Simulation summary

formula & symmetry & system & functional & remark & calculated minimum direct band gap [eV] & lab value \\
\hline
BaCu2O2 & I4_1/amd & - & DD-RSH-CAM & - & 3.509 & - \\
monoclinic ZrMo2O8 & C2/c & +2% strain applied along the [100] axis & evGW@r²SCAN & - & 5.300 & - \\
SiSe2 & P63mc & - & optB88-vdW & - & 0.760 & - \\
In2AlP3 & C2221 & - & HSE12 & - & 2.467 & - \\
BiAsSe2Te & P2_1/m & at p = 3 GPa & vdW-DF-cx & doubtful: the gap is so narrow that the bands may be crossed or inverted & 0.166 & - \\
ScOBr & Imma & - & HSE06+D3(BJ) & - & 5.116 & - \\
Al2O3 & Cmc2_1 & (001) plane strained biaxially by +1% & DD-r²SCANH & - & 8.349 & unstrained Al2O3 (corundum (alpha), R-3c): optical gap = 8.8 eV (300 K, optical spectroscopy) \\
LiIO3 & P63 & at 2.5 GPa & HSE06 & - & 4.991 & - \\
AgBiSF2 & Cmcm & - & PBEsol & - & 2.592 & - \\
K2HfH6 & P-62m & - & DD-r²SCANH & - & 6.503 & - \\
AgInSiTe4 & I-4 & - & mBEEF & - & 1.573 & - \\
CsSiH3 & P2_1/m & - & HSE06 & - & 3.039 & - \\
In2Te5 & I4/m & - & HSE06 & - & 1.728 & - \\
Al3BP4 & Amm2 & - & HSEsol & - & 1.749 & - \\
SiP & R3m & - & LDA & doubtful: the gap is so narrow that the bands may be crossed or inverted & 1.848 & SiP (Cmc21): band gap = 1.71 eV \\
BeZnGe2As4 & I-4 & - & LDA (VWN) & - & 0.632 & - \\